Relaxed structures from a DFT study of Bi on W's site in WSe2 (P63/mmc)

They can include metastable forms and reference structures, such as a clean host or a free molecule. Learned potentials proposed many of the starting structures, and made any amorphous part.

A periodic cell (BiSe76W37, charge -2, atomic moments summing to 0.7 μB), relaxed in r2SCAN+rVV10 with forces of up to 0.12 eV/Å left:
114
Lattice="-11.5501 -8.5737 0 -13.2001 5.7158 0 -6.6001 0 -13.1509" pbc="T T T"
Se -18.17 -4.48 -11.62
Se -29.46 -2.059 -11.628
Se -8.45 0.835 -11.57
Se -24.713 -4.778 -11.531
Se -21.423 -4.78 -11.499
Se -14.877 -4.783 -11.506
Se -9.976 -1.959 -11.545
Se -26.322 -1.939 -11.54
Se -23.072 -1.91 -11.529
Se -13.234 -1.932 -11.531
Se -19.82 -1.804 -11.545
Se -16.495 -1.83 -11.543
Se -24.776 0.926 -11.53
Se -14.852 0.949 -11.54
Se -11.629 0.914 -11.545
Se -21.47 0.985 -11.53
Se -18.163 0.989 -11.531
Se -19.805 3.842 -11.5
Se -16.428 3.755 -11.545
W -14.732 -6.712 -9.862
Bi -18.045 -6.619 -9.864
W -26.353 -3.84 -9.863
W -23.073 -3.819 -9.864
W -13.222 -3.834 -9.863
W -19.828 -3.664 -9.863
W -16.476 -3.688 -9.863
W -24.716 -0.978 -9.863
W -11.6 -0.984 -9.863
W -8.36 -1.039 -9.864
W -21.454 -0.903 -9.863
W -18.154 -0.899 -9.863
W -14.856 -0.929 -9.863
W -23.149 1.888 -9.863
W -19.814 1.933 -9.863
W -16.478 1.891 -9.864
W -13.224 1.888 -9.863
W -10.024 1.85 -9.864
W -18.043 4.67 -9.864
Se -21.423 -4.78 -8.228
Se -14.877 -4.783 -8.219
Se -11.575 -4.79 -8.196
Se -9.976 -1.959 -8.182
Se -26.322 -1.939 -8.185
Se -23.071 -1.91 -8.197
Se -13.234 -1.932 -8.195
Se -19.819 -1.804 -8.182
Se -16.495 -1.83 -8.184
Se -8.449 0.836 -8.157
Se -14.852 0.949 -8.187
Se -11.629 0.915 -8.182
Se -21.47 0.985 -8.197
Se -18.162 0.989 -8.197
Se -19.805 3.842 -8.227
Se -16.428 3.755 -8.181
Se -13.163 3.796 -8.196
Se -16.26 -7.776 -8.099
Se -18.169 -4.48 -8.107
Se -18.148 -6.668 -4.964
Se -14.845 -6.667 -4.951
Se -23.1 -3.808 -4.951
Se -19.804 -3.808 -4.955
Se -16.496 -3.809 -4.954
Se -18.15 -0.952 -4.953
Se -14.848 -0.952 -4.951
Se -11.55 -0.953 -4.953
Se -8.25 -0.955 -4.958
Se -4.949 -0.955 -4.955
Se -19.8 1.906 -4.954
Se -16.5 1.906 -4.951
Se -13.201 1.907 -4.952
Se -9.902 1.908 -4.958
Se -11.549 -6.668 -4.943
Se -13.198 -3.812 -4.95
Se -9.902 -3.812 -4.949
Se -21.452 -0.953 -4.95
Se -14.85 4.766 -4.95
W -13.2 -7.621 -3.28
W -21.451 -4.762 -3.287
W -18.149 -4.761 -3.295
W -14.85 -4.762 -3.286
W -11.55 -4.762 -3.279
W -8.248 -4.763 -3.288
W -23.098 -1.905 -3.28
W -19.8 -1.905 -3.288
W -16.499 -1.906 -3.289
W -13.199 -1.906 -3.286
W -9.899 -1.905 -3.289
W -6.599 -1.905 -3.289
W -18.15 0.954 -3.288
W -14.849 0.954 -3.287
W -11.55 0.953 -3.29
W -8.249 0.952 -3.297
W -4.949 0.953 -3.293
W -16.499 3.811 -3.287
W -13.199 3.811 -3.287
Se -14.854 -6.668 -1.62
Se -11.549 -6.668 -1.611
Se -23.1 -3.813 -1.619
Se -19.799 -3.811 -1.625
Se -16.502 -3.811 -1.623
Se -13.202 -3.808 -1.618
Se -9.896 -3.808 -1.621
Se -6.6 -3.81 -1.622
Se -21.446 -0.95 -1.62
Se -18.148 -0.952 -1.624
Se -14.85 -0.952 -1.624
Se -11.548 -0.951 -1.623
Se -4.95 -0.951 -1.624
Se -8.248 -0.95 -1.627
Se -16.5 1.906 -1.623
Se -13.198 1.906 -1.622
Se -9.898 1.903 -1.628
Se -6.601 1.906 -1.632
Se -14.85 4.761 -1.619

A periodic cell (BiSe76W37, atomic moments summing to 0.9 μB), relaxed in r2SCAN+rVV10:
114
Lattice="-11.5501 -8.5737 0 -13.2001 5.7158 0 -6.6001 0 -13.1509" pbc="T T T"
Se -18.174 -4.453 -11.587
Se -29.448 -2.064 -11.588
Se -9.986 -1.957 -11.56
Se -19.817 -1.755 -11.552
Se -11.637 0.921 -11.559
Se -16.389 3.747 -11.556
Se -24.694 -4.761 -11.532
Se -21.4 -4.768 -11.489
Se -14.851 -4.76 -11.521
Se -26.305 -1.924 -11.539
Se -23.059 -1.893 -11.536
Se -13.223 -1.921 -11.531
Se -16.485 -1.812 -11.543
Se -8.448 0.846 -11.539
Se -24.76 0.937 -11.532
Se -21.458 1.013 -11.534
Se -18.147 1.01 -11.534
Se -14.837 0.956 -11.543
Se -19.793 3.873 -11.487
W -14.714 -6.676 -9.863
Bi -17.997 -6.573 -9.863
W -26.337 -3.832 -9.863
W -23.06 -3.795 -9.863
W -13.206 -3.822 -9.863
W -16.447 -3.683 -9.863
W -19.8 -3.604 -9.863
W -24.698 -0.964 -9.863
W -11.589 -0.968 -9.863
W -8.395 -1.03 -9.864
W -21.452 -0.876 -9.863
W -18.149 -0.874 -9.863
W -14.844 -0.919 -9.863
W -10.043 1.839 -9.863
W -23.133 1.904 -9.863
W -19.801 1.947 -9.863
W -16.462 1.897 -9.863
W -13.211 1.904 -9.863
W -17.981 4.678 -9.863
Se -21.4 -4.768 -8.238
Se -14.851 -4.76 -8.204
Se -11.56 -4.78 -8.194
Se -9.986 -1.956 -8.167
Se -26.305 -1.924 -8.186
Se -23.058 -1.893 -8.19
Se -13.223 -1.921 -8.195
Se -19.817 -1.755 -8.174
Se -16.485 -1.812 -8.183
Se -8.448 0.846 -8.188
Se -11.636 0.921 -8.168
Se -21.458 1.012 -8.192
Se -18.147 1.01 -8.192
Se -14.837 0.956 -8.184
Se -16.389 3.747 -8.17
Se -13.143 3.813 -8.194
Se -19.793 3.873 -8.239
Se -16.248 -7.78 -8.138
Se -18.174 -4.453 -8.14
Se -18.148 -6.668 -4.964
Se -19.802 -3.806 -4.954
Se -16.495 -3.809 -4.954
Se -18.149 -0.952 -4.952
Se -14.848 -0.952 -4.95
Se -11.551 -0.953 -4.951
Se -8.251 -0.957 -4.958
Se -4.947 -0.957 -4.954
Se -19.801 1.905 -4.953
Se -16.499 1.905 -4.95
Se -9.904 1.906 -4.957
Se -14.842 -6.668 -4.95
Se -11.548 -6.668 -4.94
Se -23.1 -3.807 -4.948
Se -13.197 -3.812 -4.948
Se -9.902 -3.813 -4.947
Se -21.453 -0.952 -4.946
Se -13.201 1.908 -4.95
Se -14.848 4.766 -4.947
W -13.199 -7.621 -3.279
W -21.449 -4.764 -3.29
W -18.149 -4.762 -3.296
W -14.849 -4.763 -3.286
W -11.549 -4.762 -3.278
W -8.249 -4.762 -3.285
W -23.098 -1.905 -3.279
W -19.799 -1.904 -3.287
W -16.499 -1.905 -3.289
W -13.2 -1.904 -3.286
W -9.899 -1.904 -3.288
W -6.6 -1.906 -3.291
W -18.15 0.953 -3.288
W -14.85 0.954 -3.287
W -11.55 0.954 -3.289
W -8.25 0.952 -3.298
W -4.949 0.953 -3.295
W -16.499 3.81 -3.287
W -13.199 3.812 -3.285
Se -14.855 -6.669 -1.622
Se -11.549 -6.669 -1.61
Se -23.096 -3.816 -1.621
Se -19.797 -3.812 -1.628
Se -16.501 -3.811 -1.626
Se -13.203 -3.807 -1.62
Se -9.896 -3.806 -1.62
Se -6.598 -3.808 -1.624
Se -21.445 -0.95 -1.621
Se -18.148 -0.952 -1.625
Se -14.851 -0.951 -1.624
Se -11.549 -0.951 -1.624
Se -4.951 -0.951 -1.628
Se -8.248 -0.949 -1.629
Se -16.501 1.904 -1.624
Se -13.199 1.906 -1.622
Se -9.896 1.903 -1.63
Se -6.601 1.906 -1.635
Se -14.851 4.76 -1.619

A periodic cell (BiSe36W17, charge +1, net moment 2 μB), relaxed in HSE06:
54
Lattice="9.9001 0 0 4.95 8.5737 0 0 0 13.1509" pbc="T T T"
Se 1.841 0.811 1.585
Se 4.96 0.93 1.561
Se 8.087 0.857 1.609
Se 9.875 4.055 1.585
Se 8.293 6.701 1.566
Se 11.531 6.699 1.564
Se 3.271 3.796 1.66
Se 6.61 3.811 1.656
Se 4.953 6.671 1.653
W 3.42 1.845 3.285
W 6.479 1.862 3.285
Bi 9.962 1.948 3.284
W 4.937 4.752 3.285
W 8.22 4.899 3.284
W 11.556 4.901 3.284
W 6.693 7.525 3.285
W 13.109 7.536 3.284
W 9.91 7.633 3.285
Se 3.27 3.797 4.909
Se 6.611 3.811 4.913
Se 4.953 6.67 4.916
Se 1.841 0.81 4.984
Se 4.961 0.928 5.008
Se 8.087 0.856 4.96
Se 9.875 4.054 4.984
Se 8.294 6.699 5.003
Se 11.532 6.697 5.005
Se 3.299 1.902 8.211
Se 6.599 1.903 8.21
Se 9.899 1.903 8.209
Se 4.947 4.76 8.209
Se 8.247 4.76 8.211
Se 11.548 4.761 8.21
Se 6.597 7.619 8.213
Se 9.899 7.621 8.213
Se 13.199 7.62 8.21
W 1.654 0.957 9.86
W 4.954 0.958 9.86
W 8.254 0.957 9.86
W 3.303 3.814 9.859
W 6.602 3.814 9.86
W 9.904 3.815 9.859
W 4.953 6.671 9.859
W 8.253 6.672 9.859
W 11.556 6.672 9.859
Se 3.297 1.904 11.509
Se 6.599 1.903 11.509
Se 9.898 1.905 11.51
Se 4.946 4.761 11.509
Se 8.247 4.762 11.506
Se 11.548 4.763 11.508
Se 6.596 7.62 11.508
Se 9.899 7.62 11.506
Se 13.198 7.621 11.508

A periodic cell (BiSe36W17, net moment 1 μB), relaxed in HSE06:
54
Lattice="9.9001 0 0 4.95 8.5737 0 0 0 13.1509" pbc="T T T"
Se 1.848 0.777 1.541
Se 4.934 0.936 1.577
Se 8.113 0.876 1.649
Se 3.284 3.806 1.636
Se 9.848 4.072 1.55
Se 8.291 6.695 1.588
Se 11.524 6.671 1.577
Se 6.612 3.809 1.663
Se 4.95 6.68 1.663
W 3.375 1.89 3.284
W 6.474 1.855 3.285
Bi 10.104 2.021 3.285
W 4.936 4.752 3.284
W 11.573 4.841 3.285
W 8.236 4.889 3.285
W 6.7 7.546 3.284
W 13.093 7.539 3.284
W 9.901 7.623 3.284
Se 8.113 0.875 4.92
Se 3.284 3.805 4.933
Se 6.612 3.808 4.906
Se 4.952 6.68 4.906
Se 1.851 0.775 5.027
Se 4.934 0.934 4.991
Se 9.848 4.07 5.021
Se 8.291 6.695 4.981
Se 11.525 6.671 4.992
Se 3.296 1.903 8.211
Se 6.596 1.901 8.208
Se 9.895 1.902 8.208
Se 4.946 4.761 8.208
Se 8.244 4.76 8.211
Se 11.546 4.759 8.21
Se 6.594 7.616 8.212
Se 9.896 7.62 8.211
Se 13.195 7.62 8.208
W 1.651 0.955 9.86
W 4.952 0.957 9.86
W 8.251 0.955 9.859
W 3.302 3.813 9.859
W 6.6 3.811 9.859
W 9.901 3.813 9.859
W 4.949 6.67 9.86
W 8.25 6.671 9.859
W 11.553 6.671 9.859
Se 3.295 1.904 11.509
Se 6.596 1.901 11.511
Se 9.895 1.903 11.511
Se 4.947 4.761 11.511
Se 8.243 4.76 11.507
Se 11.546 4.761 11.507
Se 6.594 7.617 11.508
Se 9.897 7.618 11.508
Se 13.195 7.619 11.511

A periodic cell (BiSe36W17, charge -1), relaxed in HSE06:
54
Lattice="9.9001 0 0 4.95 8.5737 0 0 0 13.1509" pbc="T T T"
Se 1.868 0.778 1.529
Se 9.862 4.092 1.535
Se 4.949 0.944 1.584
Se 3.281 3.803 1.645
Se 8.297 6.7 1.593
Se 11.54 6.68 1.594
Se 8.128 0.882 1.657
Se 6.618 3.817 1.667
Se 4.961 6.671 1.665
W 3.382 1.877 3.286
W 6.5 1.866 3.287
Bi 10.125 2.035 3.287
W 4.935 4.748 3.287
W 11.563 4.846 3.288
W 8.242 4.893 3.288
W 6.699 7.541 3.286
W 9.904 7.63 3.287
W 13.128 7.556 3.287
Se 8.129 0.88 4.917
Se 3.282 3.802 4.928
Se 6.618 3.816 4.907
Se 4.962 6.671 4.91
Se 1.87 0.777 5.042
Se 4.948 0.943 4.99
Se 9.862 4.089 5.041
Se 8.297 6.7 4.981
Se 11.541 6.68 4.981
Se 3.309 1.911 8.213
Se 6.609 1.908 8.21
Se 9.908 1.91 8.21
Se 4.958 4.768 8.209
Se 8.256 4.768 8.213
Se 11.559 4.768 8.211
Se 6.606 7.623 8.214
Se 9.909 7.628 8.212
Se 13.208 7.627 8.209
W 1.664 0.962 9.863
W 4.964 0.964 9.864
W 8.264 0.962 9.863
W 3.314 3.82 9.863
W 6.612 3.818 9.863
W 9.913 3.821 9.862
W 4.961 6.676 9.863
W 8.263 6.678 9.863
W 11.566 6.678 9.861
Se 3.308 1.91 11.514
Se 6.609 1.908 11.516
Se 9.908 1.91 11.515
Se 4.958 4.767 11.516
Se 8.255 4.768 11.511
Se 11.56 4.769 11.512
Se 6.607 7.623 11.512
Se 9.91 7.625 11.513
Se 13.207 7.627 11.515

A periodic cell (BiSe36W17, charge -2, net moment 1 μB), relaxed in HSE06:
54
Lattice="9.9001 0 0 4.95 8.5737 0 0 0 13.1509" pbc="T T T"
Se 1.867 0.808 1.508
Se 9.887 4.077 1.511
Se 4.958 0.946 1.587
Se 8.097 0.863 1.592
Se 8.288 6.693 1.609
Se 11.545 6.686 1.597
Se 3.285 3.804 1.653
Se 6.619 3.818 1.662
Se 4.963 6.677 1.663
W 3.386 1.873 3.287
W 6.508 1.881 3.286
Bi 10.044 1.992 3.287
W 4.94 4.753 3.287
W 11.56 4.849 3.287
W 8.249 4.865 3.287
W 6.685 7.563 3.287
W 9.913 7.635 3.287
W 13.138 7.556 3.288
Se 3.285 3.804 4.921
Se 6.62 3.817 4.91
Se 4.964 6.676 4.913
Se 4.959 0.944 4.986
Se 8.097 0.861 4.982
Se 8.288 6.692 4.965
Se 11.546 6.684 4.978
Se 1.87 0.807 5.065
Se 9.887 4.073 5.065
Se 3.311 1.911 8.211
Se 6.61 1.909 8.209
Se 9.91 1.911 8.208
Se 4.959 4.769 8.206
Se 8.258 4.769 8.211
Se 11.56 4.769 8.21
Se 6.607 7.624 8.211
Se 9.909 7.629 8.21
Se 13.21 7.628 8.208
W 1.665 0.962 9.862
W 4.965 0.965 9.864
W 8.266 0.964 9.863
W 3.317 3.821 9.863
W 6.612 3.82 9.862
W 9.915 3.822 9.863
W 4.963 6.676 9.863
W 8.263 6.678 9.863
W 11.567 6.679 9.861
Se 3.309 1.911 11.516
Se 6.612 1.909 11.517
Se 9.91 1.911 11.517
Se 4.96 4.768 11.519
Se 8.256 4.768 11.513
Se 11.562 4.77 11.514
Se 6.608 7.625 11.514
Se 9.911 7.625 11.515
Se 13.209 7.627 11.516

A periodic cell (BiSe36W17, charge -3), relaxed in HSE06:
54
Lattice="9.9001 0 0 4.95 8.5737 0 0 0 13.1509" pbc="T T T"
Se 1.841 0.821 1.524
Se 8.05 0.822 1.501
Se 9.896 4.029 1.527
Se 4.961 0.925 1.583
Se 8.265 6.669 1.63
Se 11.544 6.679 1.595
Se 3.273 3.782 1.658
Se 6.606 3.8 1.657
Se 4.955 6.652 1.661
W 3.391 1.846 3.288
W 6.501 1.869 3.285
Bi 9.888 1.888 3.288
W 4.93 4.732 3.288
W 8.243 4.814 3.286
W 11.552 4.844 3.288
W 13.14 7.535 3.291
W 6.648 7.563 3.289
W 9.913 7.621 3.288
Se 3.272 3.782 4.918
Se 6.608 3.799 4.914
Se 4.955 6.65 4.919
Se 8.266 6.667 4.946
Se 4.964 0.924 4.991
Se 9.895 4.025 5.049
Se 11.543 6.675 4.982
Se 1.844 0.819 5.051
Se 8.051 0.821 5.074
Se 3.3 1.89 8.209
Se 6.599 1.889 8.209
Se 9.899 1.892 8.206
Se 4.948 4.749 8.203
Se 8.247 4.748 8.21
Se 11.548 4.748 8.208
Se 6.594 7.603 8.209
Se 9.897 7.608 8.209
Se 13.2 7.608 8.206
W 1.653 0.941 9.862
W 4.954 0.944 9.865
W 8.255 0.943 9.863
W 3.306 3.801 9.863
W 6.599 3.8 9.862
W 9.903 3.801 9.865
W 4.951 6.654 9.865
W 8.251 6.657 9.863
W 11.556 6.658 9.861
Se 3.298 1.889 11.519
Se 6.601 1.889 11.52
Se 9.9 1.89 11.52
Se 4.949 4.747 11.524
Se 8.243 4.747 11.517
Se 11.551 4.75 11.517
Se 6.596 7.606 11.518
Se 9.899 7.604 11.518
Se 13.198 7.607 11.518

A periodic cell (BiSe36W17, charge +1), relaxed in HSE06:
54
Lattice="9.9001 0 0 4.95 8.5737 0 0 0 13.1509" pbc="T T T"
Se 1.846 0.775 1.552
Se 4.929 0.935 1.582
Se 8.095 0.863 1.637
Se 3.302 3.818 1.634
Se 9.846 4.059 1.566
Se 8.299 6.693 1.575
Se 11.518 6.665 1.564
Se 6.614 3.805 1.655
Se 4.949 6.701 1.657
W 3.373 1.912 3.284
W 6.463 1.862 3.288
Bi 10.082 2.003 3.286
W 4.958 4.775 3.284
W 11.589 4.844 3.285
W 8.229 4.896 3.284
W 6.718 7.532 3.284
W 13.074 7.522 3.281
W 9.907 7.614 3.284
Se 8.094 0.863 4.932
Se 3.301 3.818 4.935
Se 6.614 3.805 4.916
Se 4.949 6.701 4.911
Se 1.848 0.772 5.016
Se 4.927 0.932 4.987
Se 9.848 4.059 5.005
Se 8.3 6.692 4.993
Se 11.521 6.665 5.003
Se 3.296 1.903 8.212
Se 6.596 1.901 8.209
Se 9.895 1.901 8.209
Se 4.948 4.761 8.209
Se 8.245 4.76 8.211
Se 11.546 4.759 8.211
Se 6.595 7.617 8.213
Se 9.895 7.62 8.213
Se 13.196 7.62 8.21
W 1.651 0.956 9.86
W 4.952 0.958 9.86
W 8.251 0.955 9.859
W 3.302 3.814 9.859
W 6.601 3.812 9.859
W 9.902 3.812 9.859
W 4.951 6.671 9.86
W 8.25 6.67 9.859
W 11.553 6.671 9.859
Se 3.295 1.905 11.509
Se 6.597 1.902 11.51
Se 9.894 1.903 11.51
Se 4.947 4.762 11.509
Se 8.244 4.76 11.506
Se 11.546 4.761 11.506
Se 6.595 7.618 11.507
Se 9.896 7.619 11.506
Se 13.194 7.62 11.509

A periodic cell (BiSe36W17, charge -1, net moment 2 μB), relaxed in HSE06:
54
Lattice="9.9001 0 0 4.95 8.5737 0 0 0 13.1509" pbc="T T T"
Se 1.851 0.8 1.519
Se 9.869 4.064 1.525
Se 4.942 0.937 1.582
Se 8.082 0.857 1.587
Se 3.286 3.806 1.643
Se 8.281 6.691 1.605
Se 11.529 6.678 1.585
Se 6.615 3.81 1.66
Se 4.953 6.682 1.662
W 3.377 1.886 3.284
W 6.482 1.867 3.284
Bi 10.036 1.984 3.285
W 4.939 4.755 3.285
W 11.569 4.841 3.285
W 8.247 4.864 3.284
W 13.106 7.54 3.285
W 6.683 7.566 3.285
W 9.908 7.63 3.284
Se 3.287 3.806 4.926
Se 6.615 3.809 4.908
Se 4.953 6.681 4.908
Se 1.853 0.799 5.05
Se 4.943 0.936 4.987
Se 8.082 0.856 4.982
Se 9.869 4.062 5.045
Se 8.282 6.69 4.964
Se 11.529 6.677 4.985
Se 3.298 1.904 8.21
Se 6.597 1.902 8.208
Se 9.897 1.903 8.206
Se 4.947 4.762 8.205
Se 8.245 4.761 8.21
Se 11.548 4.761 8.209
Se 6.594 7.617 8.21
Se 9.896 7.621 8.21
Se 13.197 7.62 8.207
W 1.651 0.956 9.859
W 4.953 0.957 9.861
W 8.253 0.956 9.859
W 3.304 3.814 9.859
W 6.6 3.813 9.859
W 9.902 3.813 9.86
W 4.951 6.669 9.86
W 8.251 6.671 9.859
W 11.554 6.671 9.858
Se 3.296 1.904 11.51
Se 6.598 1.903 11.512
Se 9.897 1.903 11.513
Se 4.948 4.761 11.514
Se 8.243 4.76 11.509
Se 11.549 4.762 11.508
Se 6.595 7.617 11.509
Se 9.898 7.618 11.509
Se 13.196 7.62 11.511

A periodic cell (BiSe36W17, net moment 3 μB), relaxed in HSE06:
54
Lattice="9.9001 0 0 4.95 8.5737 0 0 0 13.1509" pbc="T T T"
Se 1.847 0.827 1.559
Se 8.063 0.843 1.558
Se 4.962 0.93 1.569
Se 9.891 4.053 1.558
Se 8.284 6.694 1.579
Se 11.533 6.699 1.573
Se 3.276 3.8 1.661
Se 6.614 3.811 1.655
Se 4.955 6.676 1.655
W 3.414 1.85 3.285
W 6.486 1.869 3.284
Bi 9.921 1.925 3.285
W 4.941 4.755 3.284
W 8.227 4.881 3.284
W 11.557 4.891 3.284
W 6.684 7.541 3.284
W 13.116 7.54 3.285
W 9.911 7.634 3.284
Se 3.276 3.799 4.908
Se 6.614 3.811 4.913
Se 4.955 6.675 4.915
Se 1.848 0.826 5.01
Se 8.063 0.843 5.011
Se 4.963 0.928 5
Se 9.891 4.051 5.011
Se 8.285 6.693 4.99
Se 11.533 6.697 4.996
Se 3.3 1.905 8.211
Se 6.599 1.905 8.21
Se 9.899 1.904 8.207
Se 4.948 4.762 8.207
Se 8.247 4.762 8.211
Se 11.55 4.762 8.21
Se 6.597 7.619 8.211
Se 9.899 7.622 8.212
Se 13.2 7.621 8.21
W 1.654 0.957 9.86
W 4.955 0.958 9.86
W 8.256 0.958 9.859
W 3.305 3.815 9.859
W 6.601 3.815 9.859
W 9.905 3.814 9.859
W 4.954 6.669 9.86
W 8.253 6.672 9.859
W 11.556 6.673 9.859
Se 3.299 1.905 11.509
Se 6.6 1.905 11.509
Se 9.899 1.905 11.512
Se 4.948 4.761 11.512
Se 8.247 4.761 11.507
Se 11.55 4.763 11.508
Se 6.597 7.619 11.508
Se 9.9 7.619 11.507
Se 13.2 7.62 11.509

A periodic cell (BiSe36W17, charge +1, net moment 2 μB), relaxed in DD-RSH-CAM:
54
Lattice="9.9001 0 0 4.95 8.5737 0 0 0 13.1509" pbc="T T T"
Se 1.842 0.81 1.578
Se 4.961 0.931 1.556
Se 8.087 0.857 1.602
Se 6.609 3.811 1.65
Se 9.874 4.057 1.577
Se 4.953 6.67 1.647
Se 8.293 6.701 1.562
Se 11.532 6.7 1.559
Se 3.27 3.796 1.656
W 3.421 1.844 3.285
W 6.48 1.864 3.285
Bi 9.962 1.949 3.284
W 4.938 4.753 3.284
W 8.218 4.897 3.284
W 11.557 4.902 3.284
W 6.691 7.524 3.285
W 13.112 7.535 3.284
W 9.911 7.634 3.285
Se 3.27 3.796 4.913
Se 6.61 3.811 4.919
Se 4.953 6.669 4.922
Se 1.842 0.809 4.991
Se 4.962 0.929 5.014
Se 8.087 0.856 4.967
Se 9.875 4.056 4.991
Se 8.294 6.699 5.007
Se 11.533 6.698 5.01
Se 3.298 1.902 8.207
Se 6.598 1.902 8.206
Se 9.898 1.903 8.205
Se 4.947 4.759 8.205
Se 8.247 4.76 8.207
Se 11.548 4.76 8.206
Se 6.597 7.619 8.209
Se 9.899 7.621 8.21
Se 13.198 7.62 8.206
W 1.654 0.957 9.86
W 4.954 0.958 9.86
W 8.255 0.957 9.86
W 3.303 3.814 9.859
W 6.602 3.814 9.86
W 9.904 3.815 9.858
W 4.953 6.671 9.859
W 8.253 6.672 9.859
W 11.556 6.672 9.859
Se 3.297 1.904 11.513
Se 6.599 1.903 11.513
Se 9.897 1.905 11.514
Se 4.946 4.761 11.514
Se 8.247 4.761 11.51
Se 11.547 4.763 11.511
Se 6.596 7.62 11.512
Se 9.899 7.62 11.509
Se 13.197 7.621 11.512

A periodic cell (BiSe36W17, net moment 1 μB), relaxed in DD-RSH-CAM:
54
Lattice="9.9001 0 0 4.95 8.5737 0 0 0 13.1509" pbc="T T T"
Se 1.849 0.776 1.536
Se 9.848 4.073 1.545
Se 4.936 0.936 1.573
Se 8.114 0.876 1.643
Se 3.283 3.806 1.633
Se 8.291 6.695 1.584
Se 11.525 6.673 1.573
Se 6.611 3.809 1.656
Se 4.95 6.679 1.657
W 3.376 1.889 3.284
W 6.476 1.858 3.285
Bi 10.101 2.018 3.285
W 4.937 4.753 3.284
W 11.572 4.843 3.285
W 8.232 4.887 3.285
W 6.697 7.544 3.284
W 13.096 7.539 3.284
W 9.901 7.622 3.284
Se 8.114 0.875 4.927
Se 3.283 3.805 4.936
Se 6.611 3.808 4.912
Se 4.951 6.679 4.912
Se 1.852 0.775 5.032
Se 4.936 0.935 4.995
Se 9.848 4.07 5.026
Se 8.291 6.695 4.985
Se 11.526 6.673 4.996
Se 3.296 1.903 8.207
Se 6.595 1.9 8.204
Se 9.895 1.901 8.204
Se 4.946 4.76 8.204
Se 8.243 4.76 8.207
Se 11.546 4.759 8.206
Se 6.594 7.616 8.208
Se 9.895 7.62 8.207
Se 13.195 7.62 8.204
W 1.651 0.955 9.86
W 4.952 0.957 9.86
W 8.251 0.955 9.859
W 3.302 3.814 9.859
W 6.6 3.811 9.859
W 9.901 3.813 9.859
W 4.949 6.67 9.86
W 8.25 6.671 9.86
W 11.553 6.671 9.859
Se 3.295 1.903 11.513
Se 6.596 1.901 11.515
Se 9.894 1.903 11.515
Se 4.946 4.76 11.515
Se 8.243 4.76 11.511
Se 11.546 4.761 11.511
Se 6.594 7.617 11.512
Se 9.896 7.618 11.512
Se 13.194 7.62 11.515

A periodic cell (BiSe36W17, charge -1), relaxed in DD-RSH-CAM:
54
Lattice="9.9001 0 0 4.95 8.5737 0 0 0 13.1509" pbc="T T T"
Se 1.869 0.777 1.524
Se 9.862 4.094 1.53
Se 4.951 0.945 1.577
Se 3.279 3.801 1.642
Se 8.297 6.7 1.591
Se 11.541 6.682 1.588
Se 8.13 0.883 1.653
Se 6.617 3.817 1.663
Se 4.961 6.67 1.66
W 3.385 1.875 3.286
W 6.5 1.867 3.287
Bi 10.124 2.034 3.287
W 4.933 4.747 3.287
W 11.562 4.85 3.288
W 8.242 4.889 3.288
W 6.696 7.544 3.286
W 9.905 7.631 3.287
W 13.129 7.555 3.288
Se 8.131 0.881 4.921
Se 3.279 3.801 4.932
Se 6.617 3.816 4.911
Se 4.962 6.669 4.914
Se 1.871 0.776 5.048
Se 4.95 0.943 4.996
Se 9.862 4.09 5.047
Se 8.296 6.7 4.983
Se 11.542 6.682 4.987
Se 3.309 1.91 8.209
Se 6.608 1.908 8.206
Se 9.908 1.909 8.206
Se 4.958 4.767 8.205
Se 8.255 4.768 8.209
Se 11.558 4.768 8.207
Se 6.606 7.623 8.21
Se 9.908 7.628 8.208
Se 13.207 7.627 8.205
W 1.664 0.962 9.863
W 4.964 0.964 9.864
W 8.264 0.962 9.863
W 3.314 3.82 9.863
W 6.612 3.818 9.863
W 9.913 3.821 9.862
W 4.961 6.677 9.863
W 8.263 6.678 9.863
W 11.566 6.678 9.861
Se 3.308 1.91 11.518
Se 6.609 1.908 11.52
Se 9.908 1.91 11.519
Se 4.958 4.767 11.52
Se 8.254 4.767 11.515
Se 11.56 4.769 11.516
Se 6.606 7.623 11.516
Se 9.91 7.625 11.517
Se 13.207 7.627 11.519

A periodic cell (BiSe36W17, charge -2, net moment 1 μB), relaxed in DD-RSH-CAM:
54
Lattice="9.9001 0 0 4.95 8.5737 0 0 0 13.1509" pbc="T T T"
Se 1.869 0.807 1.502
Se 9.887 4.08 1.506
Se 4.959 0.946 1.581
Se 8.096 0.862 1.586
Se 3.283 3.803 1.649
Se 8.288 6.694 1.606
Se 11.546 6.687 1.591
Se 6.619 3.818 1.658
Se 4.963 6.676 1.66
W 3.388 1.87 3.287
W 6.508 1.88 3.286
Bi 10.043 1.991 3.287
W 4.938 4.752 3.287
W 8.251 4.864 3.287
W 11.559 4.852 3.287
W 6.685 7.565 3.287
W 9.914 7.635 3.287
W 13.137 7.556 3.289
Se 3.283 3.803 4.924
Se 6.62 3.817 4.914
Se 4.964 6.675 4.916
Se 4.96 0.944 4.992
Se 8.097 0.861 4.988
Se 8.289 6.693 4.968
Se 11.547 6.685 4.984
Se 1.872 0.806 5.07
Se 9.887 4.076 5.07
Se 3.311 1.911 8.207
Se 6.61 1.909 8.205
Se 9.91 1.911 8.204
Se 4.959 4.769 8.202
Se 8.257 4.768 8.207
Se 11.56 4.769 8.206
Se 6.606 7.623 8.207
Se 9.909 7.629 8.206
Se 13.21 7.628 8.203
W 1.665 0.962 9.862
W 4.965 0.965 9.864
W 8.266 0.964 9.862
W 3.317 3.821 9.863
W 6.612 3.82 9.862
W 9.915 3.822 9.863
W 4.963 6.676 9.863
W 8.263 6.678 9.863
W 11.567 6.679 9.861
Se 3.309 1.91 11.52
Se 6.612 1.909 11.522
Se 9.91 1.911 11.521
Se 4.96 4.767 11.523
Se 8.255 4.768 11.517
Se 11.562 4.77 11.518
Se 6.608 7.625 11.518
Se 9.911 7.624 11.519
Se 13.209 7.627 11.52
